Computed values

At the PBE level, trigonal ordered ZnS₀.₅Se₀.₅ in P3m1, #156 (-1% biaxial strain in the (0001) plane) (remark: without LO-TO splitting) shows a top zone-centre optical mode of 290 cm⁻¹.
According to LDA, a sheet of BiInPBr (+1% biaxial strain in its plane) (remark: without LO-TO splitting) has a top zone-centre optical mode of 255 cm⁻¹.
At the PBE level, monoclinic In₃Sc₄N₇ in C2/m, #12 (remark: without LO-TO splitting) shows a top zone-centre optical mode of 557 cm⁻¹.
At the PBE level, tetragonal WTiO₅ in I4mm, #107 (remark: without LO-TO splitting) shows a top zone-centre optical mode of 999 cm⁻¹.
According to SevenNet-l3i5 (machine-learned potential), tetragonal NbPb₂InO₆ in P4/mmm, #123 (remark: without LO-TO splitting) has a top zone-centre optical mode of 727 cm⁻¹.
According to MACE-MPA-0 (machine-learned potential), cubic ordered Ba₀.₅Ca₀.₅HfO₃ in Fm-3m, #225 (remark: without LO-TO splitting) has a top zone-centre optical mode of 818 cm⁻¹.
At the PBEsol+D3(BJ) level, trigonal Te in P3₁21, #152 (remark: without LO-TO splitting) shows a top zone-centre optical mode of 128 cm⁻¹. Measurements on Te (P3121) find a highest zone-centre phonon of 141.2 cm⁻¹ (powder, Raman).
At the PBE level, CsCl-type RuSc (at 16 GPa) (remark: without LO-TO splitting) shows a top zone-centre optical mode of 244 cm⁻¹.
According to PBEsol, tetragonal AuHf₂ in I4/mmm, #139 (+1.5% biaxial strain in the (001) plane, other dimensions held) (remark: without LO-TO splitting) has a top zone-centre optical mode of 160 cm⁻¹.
At the PBE+D3(BJ) level, In3P2Sb in Imm2 (remark: without LO-TO splitting) shows a top zone-centre optical mode of 318 cm⁻¹. Measurements on In3P2Sb (alloy, F-43m) find a highest zone-centre phonon of 295 cm⁻¹ (film, room-temperature Raman scattering).
At the MACE-MPA-0 (machine-learned potential) level, rhombohedral ordered Cd₀.₅Zn₀.₅Se₀.₅Te₀.₅ in R3m, #160 (+2.4% biaxial strain in the (10-10) plane) (remark: without LO-TO splitting) shows a top zone-centre optical mode of 152 cm⁻¹.
At the SevenNet-0 (machine-learned potential) level, a sheet of WMoO6 (remark: without LO-TO splitting) shows a top zone-centre optical mode of 1007 cm⁻¹.